compound	space group	system	measured	theory	remark	result
Zr₂CS MAX phase (112̄0)	-	5.1 Å film	-	DFT-LDA	doubtful: it includes the strain energy of another functional's geometry	specific surface energy 2.6 J/m^2
GaSe	-	freestanding sheet	-	PBE+D3(BJ)	-	E_vac − E_VBM 5.8 eV
rutile VO2	P42/mnm	(100) surface, 9.2 Å film	-	PBE+U	-	net spin moment 0.3 μB/atom
Ga₃Sb₂P (010)	Imm2, no. 44	6.2 Å film	-	GGA-PBE	-	E_vac − E_VBM 4.7 eV
CuSc	Cmcm	(010) surface, 4.9 Å film	-	GGA-PBEsol	-	electronic DOS in a window of about ±0.2 eV centered on the Fermi energy 1.141 states/eV per atom
t-BaSnF₄	-	freestanding sheet, 2 layers	-	r²SCAN+D3(BJ)	-	E_vac − E_VBM 5.9 eV
cubic SrF2	Fm-3m	(111) surface, 13.3 Å film	SrF2 (Fm-3m): ionisation energy = 10.96 eV (printed as work function, counted from valence band top)	GGA-PBEsol	-	E_vac − E_VBM 7.7 eV
NiFe (112̄0)	P6̄m2, no. 187	6.3 Å film	-	GGA-PBE	-	specific surface energy 2.2 J/m^2
B2 TiCo	-	-	band gap = 0 eV (a metal, no gap)	RPBE	doubtful	calculated bandgap energy 0.0 eV
Ba₃ZnP₂S (110)	P4/mmm, no. 123	9.9 Å film	-	HSE06@PBE	-	conduction band minimum below the vacuum level 2.6 eV
Ge₃C (112̄0)	P6̄m2, no. 187	9.1 Å film	-	r2SCAN meta-GGA	doubtful: it includes the strain energy of another functional's geometry	specific surface energy 0.0 J/m^2
InTe (101)	I4/mcm, no. 140	8.1 Å film	bulk InTe (I4/mcm): band gap = 0.22 eV (polycrystal, optical absorption)	GGA-PBE	-	calculated bandgap energy 0.2 eV
Ga₇As₃PSb₃	P1, no. 1	-	-	GGA-PBE	-	density 5.114 g/cm³; avg. NN distance rNN 2.499 Å; length of lattice vector a 7.225 Å; unit cell dimension b 7.231 Å; cell length c 7.236 Å; mean interatomic distance between arsenic and its 4 nearest neighbouring atoms 2.507 Å
PNbS₄	I4̄, no. 82	point defect Mo_{Nb}, 1 in 8	-	GGA-PBEsol	-	highest spin magnetic moment among all atomic sites 0.410 μ_B
PdSeS (001)	P2₁/c, no. 14	5.7 Å film	-	PW91	-	electron work function 4.9 eV
Al₂Ga₄Se₃S₃	-	freestanding sheet	-	RPBE	doubtful	me* 0.53 mₑ